{"compound": "SrVF5", "space_group": "No. 15", "experiment": "SrVF5 (P21/c): volume = 13.46 Å³/atom (diffraction)", "method": "r2SCAN+U", "volume per atom [Å³ per atom]": 16.1}
{"compound": "K2IrBr4F2", "space_group": "C2/m", "method": "r2SCAN+rVV10", "electron effective mass at 6° from the c axis [m₀]": 11, "electron effective mass m* along a direction tilted 6° from the reciprocal axis a* [m₀]": 35}
{"compound": "Sc3Mg2Zr2", "space_group": "No. 65", "method": "r2SCAN", "C44 [GPa]": 7.5, "C55 [GPa]": 38.4, "C66 [GPa]": 43.8}
{"compound": "NaBaSb", "space_group": "No. 189", "method": "r2SCAN+rVV10", "ΔE(VB1–VB2) [eV]": 0.18}